Task: estimate the r²SCAN result for MgCd$_{5}$Se$_{6}$ in P$\bar{6}$2m (on the lattice of Ca5MgSe6).
Answer: calculated smallest direct gap 0.816 eV

Task: estimate the r2SCAN+SOC result for TiPtS2Se2 in Pm.
Answer: calculated smallest direct gap 0.424 eV

Q: What does r2SCAN+D3(BJ) give for Ga3AlTeSe3 in P3m1 (+0.5% biaxial strain in the (0001) plane)?
A: The calculated smallest direct gap is 0.824 eV.

Task: estimate the r²SCAN result for rock-salt GaN in Fm-3m (-0.75% biaxial strain in the (110) plane).
Answer: calculated smallest direct gap 3.443 eV
In the lab, unstrained GaN (P63mc) shows a band gap of 3.3 eV (0 K, direct).

Task: estimate the evGW0@r2SCAN result for tetragonal YNbO$_{4}$.
Answer: calculated smallest direct gap 6.313 eV
In the lab, YNbO4 (monoclinic fergusonite, C2/c) shows a band gap of 4.55 eV (powder, UV-vis diffuse reflectance).

Q: What does HSE give for InAlO$_{3}$ in R3c?
A: The calculated smallest direct gap is 4.135 eV and the hole mass (harmonic mean over directions) is 2.791 m_e.

Task: estimate the WC result for Zn2HgS2Te in Cm.
Answer: calculated smallest direct gap 0.589 eV

Task: estimate the r2SCAN+D3(BJ) result for C7H8Cl2O4 in C2 (at 2 GPa).
Answer: calculated smallest direct gap 3.984 eV

Q: What does GLLB-SC give for B$_{3}$P$_{2}$As in Pmm2 (at 16 GPa)?
A: The calculated smallest direct gap is 1.570 eV.

Q: What does WC give for cubic CaSiO$_{3}$ perovskite (-3% uniaxial strain along [001])?
A: The calculated smallest direct gap is 5.196 eV.

Q: What does GLLB-SC give for InGaS$_{3}$ in Cmc2$_{1}$ (+0.5% uniaxial strain along [001])?
A: The calculated smallest direct gap is 3.281 eV.
Experimentally, unstrained InGaS3 (P61) has a band gap of 2.73 eV (imaging spectroscopic ellipsometry).

Task: estimate the PBEsol0 result for CsH$_{5}$P$_{2}$O$_{8}$ in P$\bar{1}$.
Answer: calculated smallest direct gap 8.333 eV

Task: estimate the PBE0 result for Pb3CaO4 in Cmmm.
Answer: calculated smallest direct gap 0.808 eV

Task: estimate the HSE result for Zn4AlGaO7 in P63/mmc (+3% biaxial strain in the (0001) plane, other dimensions held).
Answer: calculated smallest direct gap 2.892 eV

Task: estimate the TPSS result for HfSeTe in I212121.
Answer: calculated smallest direct gap 1.814 eV

Q: What does HSE give for GaSe$_{2}$ in P1?
A: The calculated smallest direct gap is 1.568 eV, the shear modulus (Hill average) is 12.61 GPa, the Young's modulus (Hill average) is 31.29 GPa, the Poisson's ratio (Hill average) is 0.240, the longitudinal speed of sound in a polycrystal is 2.801 km/s and the transverse speed of sound in a polycrystal is 1.638 km/s.